Computed values

PtTe2 (P-3m1), +1% biaxial strain in the (0001) plane by DFT (LDA) -> density of states N(E) averaged over approximately EF ± 0.2 eV 0.434 states/eV per atom, ΔE vs. the undeformed cell 2.547 meV/atom, average of the two in-plane principal stresses (tension taken as positive) 1.713 GPa
TiCoIrAl (#93), lattice fixed to that of TiCoNiAl by DFT-PBEsol -> C13 269.3 GPa, C33 336.3 GPa, C44 147.5 GPa, largest atomic spin magnetic moment 0.713 Bohr magnetons, isotropic Poisson ratio (VRH) 0.360, polycrystalline longitudinal elastic wave velocity vl 6.059 km s⁻¹
BeCdHgSe3 (#156), biaxial ε∥ = +0.5%, (0001) plane by DFT-HSE06 -> CBM effective mass 0.11 m0
γ2-CoZn13 by DFT (LDA) -> volume per atom 13 Å³ per atom; vs expt.: volume 14.32 Å³/atom (diffraction)
C6H6IAs (#11) by rVV10 (remark: without LO-TO splitting) -> highest phonon wavenumber at q = 0 (without LO–TO splitting) 3074 cm⁻¹
VCo3 (#139) by DFT-PBEsol -> volume per atom 11 Å³ per atom; vs expt.: VCo3 (P6/mmm): volume 11.21 Å³/atom (diffraction)
C20H10Br8O4 (P-1) by DFT (LDA) (remark: doubtful: it includes the strain energy of another functional's geometry) -> E_f -0.2 eV/atom
AlGaTe2 (Cm), +1.5% biaxial strain in the (001) plane by TM (remark: doubtful) -> CBM effective mass 0.29 m0
ZrSnSe2Te2 (#164) by HSE06+D3(BJ) -> density of states N(E) averaged over approximately EF ± 0.2 eV 0.152 states/eV per atom
InGaS2Se (Cmc21) by MACE-MPA-0+D3(BJ) (machine-learned potential) -> bulk elastic modulus 41 GPa
ReWCr10 (#2), biaxial ε∥ = +1%, (001) plane by DFT-r2SCAN -> density of states N(E) averaged over approximately EF ± 0.4 eV 0.768 states/eV per atom, ΔE vs. the undeformed cell 3.909 meV/atom, average of the two in-plane principal stresses (tension taken as positive) 5.069 GPa
Cu3Pt3NiSn (#38) by SevenNet-l3i5 (machine-learned potential) -> lowest optical phonon frequency at Γ (imaginary shown as negative) 64.59 cm⁻¹